Simulation summary

- Y2Co3RhB4C2 (No. 21): MACE-MPA-0 (machine-learned potential) volume 11.1 Å3/atom
- BiP (R-3m), at 0.5 GPa: GGA-PBEsol density of states N(E) averaged over approximately EF ± 0.2 eV 0.117 states/eV per atom, H − H(C2/m) 59.66 meV/atom
- BaTiO3 (No. 11): rigid-ion Morse (force field) volume 20.0 Å3/atom [lab value: BaTiO3 (R3m): volume 12.84 Å³/atom (diffraction)]
- BeHgZn2Se4 (No. 160): PET-OMAD-S (machine-learned potential) minimum optical phonon frequency ω_min at the Γ point (imaginary modes negative) 17.39 cm^-1
- V2Fe2PtNi3 (No. 107): PET-OMat-S (machine-learned potential) bulk modulus 188 GPa
- Li3CrO3H3 (No. 146): HSE calculated Eg^dir 3.209 eV, harmonic mean of the directional hole effective masses 2.929 mₑ
- NaSbV4O12 (No. 2), +3% biaxial strain parallel to (001): r²SCAN (remark: doubtful) harmonic mean of the directional hole effective masses 5.441 mₑ
- TiP2O6F2 (No. 147): HSE06+D3(BJ) calculated band gap Eg 4.89 eV
- C15 ZrCo2 (No. 227), +1% biaxial strain parallel to (001): EAM (force field) energy difference ΔE with respect to the unstrained lattice 1.764 meV/atom, mean in-plane stress (negative in compression) 2.008 GPa
- Au5LaS4 (No. 2): r²SCAN harmonic mean of the directional hole effective masses 0.749 mₑ
- InAsS3Se (No. 1): mTASK calculated Eg^dir 3.164 eV
- CrAl4 (No. 87): PET-OMat-S (machine-learned potential) c44 79.13 GPa, Poisson's ratio from the Hill-averaged bulk and shear moduli 0.290, speed of sound (longitudinal, polycrystalline) 6.711 km/s, transverse sound velocity vt of the polycrystalline aggregate 3.646 km/s, elastic Debye temperature θD 495.5 K
- MnFe3 (No. 123): GGA-PBEsol total magnetic moment per atom 1.79 μB/atom
- Nb6CoPt (Pm-3): r²SCAN density of states N(E) averaged over approximately EF ± 0.2 eV 0.768 states/eV per atom, electron spin polarization in an energy window around EF 16.77 %, maximum spin magnetic moment on a single atom 1.507 μ_B
- Ca2Pd3AgGa4 (P-4m2): PET-OMAD-S (machine-learned potential) (remark: without LO-TO splitting) highest-frequency Γ mode without LO–TO splitting 230 cm^-1
- V3NbNi2 (P4/mmm): GGA-PBEsol c33 316.5 GPa, c44 48.19 GPa, Poisson's ratio from the Hill-averaged bulk and shear moduli 0.410
- cubic perovskite SrFeO3 (Pm-3m): r²SCAN cell length a 3.834 Å, density 5.641 g/cm³, ⟨dNN⟩ 2.076 Å, minimum distance from Fe to its nearest neighbors 1.917 Å, first-shell Fe bond distance (max.) 1.917 Å [lab value: a = 3.869 Å (perovskite type), density 5.488 g/cm³ (perovskite, from unit-cell volume)]
- AlNb4Mo5 (No. 123): DFT-LDA volume 15.8 Å3/atom
- Li2RuO3 (No. 71): DFT-LDA total magnetic moment per atom 0.14 μB/atom
- C18Br2F10N2S2 (No. 14), pressure: 4 GPa: rev-vdW-DF2 calculated band gap Eg 1.92 eV
- MgBe3Se4 (No. 215): WC CBM effective mass 0.41 mₑ
- Mo2WSnS8 (No. 38): HSE06+D3(BJ) density of states N(E) averaged over approximately EF ± 0.4 eV 0.262 states/eV per atom
- Ru3Ag2NiAl2 (P4/mmm), on the lattice of Ru3Ir2NiAl2: GGA-PBEsol ⟨dNN⟩ 2.565 Å, ⟨dNN⟩ (Ag site, 12-fold coordination) 2.749 Å
- ScGeTaO6 (P42nm): HSE calculated Eg^dir 4.018 eV